First-principles data

Formula  Symmetry  Functional  Remark  Result  lab value
Ta2GeSn  #156  PBE  -  D_calc 10.41 g/cc; mean distance to the closest neighbouring atom 2.758 Å; lattice parameter a 3.191 Å; c lattice constant 10.01 Å; average first-shell bond length around the Ta site 2.761 Å  -
KAsGeO  #160  r2SCAN  -  D_calc 2.581 g/cc; mean distance to the closest neighbouring atom 2.098 Å; lattice parameter a 4.735 Å; c lattice constant 20.14 Å; average first-shell bond length around the Ge site 1.685 Å  -
MoOBr  F-43m  PBE  not the ground state  D_calc 4.704 g/cc; mean distance to the closest neighbouring atom 2.292 Å; lattice parameter a 10.27 Å; ⟨d⟩ from the O site to its 3 NNs 2.070 Å  -
IrPtSi2  #31  PBE  -  D_calc 12.34 g/cc; mean distance to the closest neighbouring atom 2.419 Å; lattice parameter a 3.573 Å; b 5.479 Å; c lattice constant 6.094 Å; ⟨d⟩ from the Pt site to its 10 NNs 2.676 Å  -
W7Re  P-4m2  r2SCAN  -  D_calc 19.07 g/cc; mean distance to the closest neighbouring atom 2.594 Å; lattice parameter a 5.039 Å; c lattice constant 5.052 Å; ⟨d⟩ from the Re site to its 14 NNs 2.931 Å  -
La4O3Te3  #10  PBEsol  -  D_calc 6.576 g/cc; mean distance to the closest neighbouring atom 2.620 Å; lattice parameter a 7.543 Å; b 3.880 Å; c lattice constant 8.924 Å; conventional-cell β 107.5 degrees  -
Ga2B2N3Sb  #25  rev-vdW-DF2  -  D_calc 4.486 g/cc; mean distance to the closest neighbouring atom 1.749 Å; lattice parameter a 3.137 Å; b 6.854 Å; c lattice constant 5.593 Å; ⟨d⟩ from the Sb site to its 3 NNs 2.113 Å  -
double perovskite Ba2ScTaO6  #225  PBEsol  -  D_calc 7.189 g/cc; mean distance to the closest neighbouring atom 2.187 Å; lattice parameter a 8.199 Å; ⟨d⟩ from the Sc site to its 6 NNs 2.104 Å  a = 8.231 Å (X-ray powder diffraction)
MgCdZnS3  #156  PBE  -  D_calc 3.581 g/cc; mean distance to the closest neighbouring atom 2.429 Å; lattice parameter a 4.018 Å; c lattice constant 19.79 Å; ⟨d⟩ from the S site to its 4 NNs 2.467 Å  -
cubic RbCdF3  #221  PBEsol  -  D_calc 4.906 g/cc; mean distance to the closest neighbouring atom 2.392 Å; lattice parameter a 4.418 Å; ⟨d⟩ from the Cd site to its 6 NNs 2.209 Å  density 4.971 g/cm³ (perovskite (cubic), 298 K, X-ray), a = 4.398 Å (cubic perovskite, x-ray diffraction)
TiMnO3  R3c  PBEsol  not the ground state  D_calc 4.776 g/cc; mean distance to the closest neighbouring atom 1.909 Å; lattice parameter a 5.145 Å; c lattice constant 13.73 Å; ⟨d⟩ from the Mn site to its 6 NNs 2.150 Å  density 4.68 g/cm³ (LiNbO3 structure (MnTiO3-II)), a = 5.205, c = 13.7 Å
HfMoC2  R3m  PBE  -  D_calc 8.684 g/cc; mean distance to the closest neighbouring atom 2.032 Å; lattice parameter a 3.436 Å; c lattice constant 16.74 Å; ⟨d⟩ from the Mo site to its 4 NNs 2.028 Å  -
Ga2Al2NSb3  P-4m2  PBEsol  -  D_calc 5.018 g/cc; mean distance to the closest neighbouring atom 2.449 Å; lattice parameter a 4.053 Å; c lattice constant 11.54 Å; ⟨d⟩ from the N site to its 4 NNs 2.186 Å  -
CuGaSe2  #194  PBEsol  -  D_calc 5.391 g/cc; mean distance to the closest neighbouring atom 2.325 Å; lattice parameter a 3.787 Å; c lattice constant 14.45 Å; ⟨d⟩ from the Se site to its 4 NNs 2.496 Å  CuGaSe2 (chalcopyrite, I-42d): density 5.56 g/cm³
TaP  #109  r2SCAN  -  D_calc 11.17 g/cc; mean distance to the closest neighbouring atom 2.526 Å; lattice parameter a 3.323 Å; c lattice constant 11.41 Å; minimum Ta–neighbor distance d_min 2.526 Å  density 11.1 g/cm³, a = 3.319, c = 11.341 Å (NbAs type)
Sc2AuCdGe2  #25  PBEsol  -  D_calc 8.198 g/cc; mean distance to the closest neighbouring atom 2.691 Å; lattice parameter a 3.217 Å; b 4.438 Å; c lattice constant 7.728 Å; ⟨d⟩ from the Cd site to its 3 NNs 2.598 Å  -